First-principles data

sodium copper oxide (NaCuO) (#139), (001) in-plane biaxial strain of +2% by MACE-MPA-0 (machine-learned potential) -> average volume per atom 16.2 Å³/atom [experiment: unstrained NaCuO (I4/mmm): volume 15.27 Å³/atom (diffraction)]
scandium indium nitride (Sc6InN7) (#12) by r²SCAN+rVV10 -> E_f -1.93 eV atom⁻¹
zirconium titanium sulfide (ZrTiS4) (#59) by LDA (remark: doubtful: it relaxed to a cell whose proportions differ from the given one's by over 8%) -> directionally averaged hole effective mass (harmonic mean) 0.304 m₀
SnBiBr (P3m1) by LDA -> bulk modulus 35 GPa
platinum palladium nickel silicide (Pt2PdNiSi4) (#6), (001) in-plane biaxial strain of -1% by GGA-PBEsol -> longest Si–neighbour distance in the first coordination sphere 2.678 angstrom, strain perpendicular to the (001) plane 1.044 %
indium aluminum oxide (InAlO3) (#12), uniaxial ε_[001] = +4.5%, ε⊥ = 0 by MACE-MPA-0+D3(BJ) (machine-learned potential) -> strain energy 19.75 meV atom⁻¹, uniaxial tensile stress (negative in compression) 11.49 GPa
cadmium zinc sulfide (CdZnS2) (#156), (0001)-plane biaxial strain: +4.5%, cell clamped out of plane by GLLB-SC -> directionally averaged hole effective mass (harmonic mean) 0.455 m₀
Ti-Ni-Cu-Al compound Ti4NiCu3Al4 (#6) by LDA (remark: doubtful: it includes the strain energy of another functional's geometry) -> E_f -0.31 eV atom⁻¹